DFT results

Compound	Symmetry	System	Theory	Remark	Result	expt.
smithsonite (ZnCO3)	R-3c	biaxially strained by +0.75% in the (0001) plane	MACE-MPA-0 (machine-learned potential)	-	strain energy per atom 0.871 meV atom⁻¹; ⟨σ∥⟩ (tension positive) 1.870 GPa	-
MgY2Se4	P-6m2	-	GW (G0W0 from PBEsol)	-	theoretical lowest direct band-gap energy E_dir 2.839 eV	-
monoclinic CoAgTe4 (cobalt silver telluride)	P2/m	biaxially strained by +0.75% in the (001) plane	DFT-LDA	-	theoretical E_gap 0.00 eV	-
IrAg	Cmmm	-	WC	-	electronic DOS in a window of about ±0.2 eV centered on the Fermi energy 1.117 states/eV per atom; avg. Fermi velocity vF 3.705 10⁵ m/s	-
cubic RbCl (rubidium chloride)	Fm-3m	using the CsCl cell parameters	PBE0	-	theoretical E_gap 6.47 eV	unstrained RbCl (rock salt, Fm-3m): band gap 8.5 eV (mostly low-temperature values)
hexagonal Ge3Si3N8	P-6	-	DFT (PBE)	-	theoretical E_gap 3.25 eV	-
NbW2Si6	C222	-	PET-MAD-S 1.6 (machine-learned potential)	-	minimum optical phonon frequency ω_min at the Γ point (imaginary modes negative) 156.8 1/cm	-
anatase HfO2	I41/amd	-	r2SCAN meta-GGA	-	volume per atom 13.8 Å³/atom	HfO2 (P21/c): volume 11.53 Å³/atom (diffraction)
orthorhombic PdSi	-	biaxially strained by +1.5% in the (001) plane	DFT (PBE)	-	electronic DOS in a window of about ±0.2 eV centered on the Fermi energy 0.246 states/eV per atom; strain energy per atom 4.329 meV atom⁻¹; ⟨σ∥⟩ (tension positive) 2.976 GPa	-
hexagonal Ti-Ta compound TiTa	P-6m2	-	PW91	-	electronic DOS in a window of about ±0.2 eV centered on the Fermi energy 1.537 states/eV per atom; avg. Fermi velocity vF 3.054 10⁵ m/s	-
orthorhombic Be-Zn compound BeZn2	Amm2	biaxially strained by -1% in the (100) plane	DFT (PBE)	-	volume per atom 12.5 Å³/atom	-
hexagonal Rb2CdHfSe4 (rubidium cadmium hafnium selenide)	P-6m2	biaxially strained by +1.5% in the (0001) plane	rev-vdW-DF2	-	strain energy per atom 2.865 meV atom⁻¹; ⟨σ∥⟩ (tension positive) 0.860 GPa	-
MoS2 (molybdenum sulfide)	-	freestanding sheet	DFT (PBEsol)	-	lattice constant a 3.140 Å; average nearest-neighbor distance 2.391 Å; distance between the outermost atomic planes 3.118 Å	-
Ni4GeSi3	P21	-	SevenNet-l3i5 (machine-learned potential)	without LO-TO splitting	highest-frequency Γ mode without LO–TO splitting 373 1/cm	-
AsFeNi2O6	R3	-	MACE-MPA-0 (machine-learned potential)	-	minimum optical phonon frequency ω_min at the Γ point (imaginary modes negative) 162.4 1/cm	-
SnGe	P63mc	-	GFN1-xTB (tight binding)	-	incompressibility 65 GPa	-
orthorhombic ZrSnO4 (zirconium tin oxide)	Cmmm	biaxially strained by -2% in the (010) plane	rigid-ion Morse (force field)	-	minimum optical phonon frequency ω_min at the Γ point (imaginary modes negative) 130.1 1/cm	-
CoSi	P213	on the lattice of RhSi	r2SCAN meta-GGA	-	longitudinal sound velocity vl (polycrystalline) 3.893 km s⁻¹; transverse elastic wave velocity in the polycrystal 3.139 km s⁻¹; ΘD (elastic) 422.8 K	unstrained CoSi (P213): Debye temperature 625 K (single crystal, from elastic constants, from measured low-temperature elastic constants)
orthorhombic TaTiO4 (tantalum titanium oxide)	Pmmm	-	DFT (PBEsol)	doubtful	volume per atom 11.1 Å³/atom	-
rhombohedral SnSi4C5	R3m	-	revPBE+D3(BJ)	-	hole effective mass (harmonic mean over directions) 0.611 mₑ	-
rhombohedral Tm-Tb-Ni-Ga compound TmTbNi14Ga3	R3m	-	DFT (PBE)	-	volume per atom 12.9 Å³/atom	-
Co3SeSn2O	R3m	-	RPBE	-	electronic DOS in a window of about ±0.2 eV centered on the Fermi energy 0.408 states/eV per atom; spin polarization near EF 74.07 %; largest atomic spin magnetic moment 0.349 Bohr magnetons	-
SnSiO4	P63	-	HSE06@PBE	-	theoretical lowest direct band-gap energy E_dir 4.994 eV	-
tetragonal BaCuOF	P4/nmm	-	SevenNet-0 (machine-learned potential)	-	volume per atom 16.3 Å³/atom	-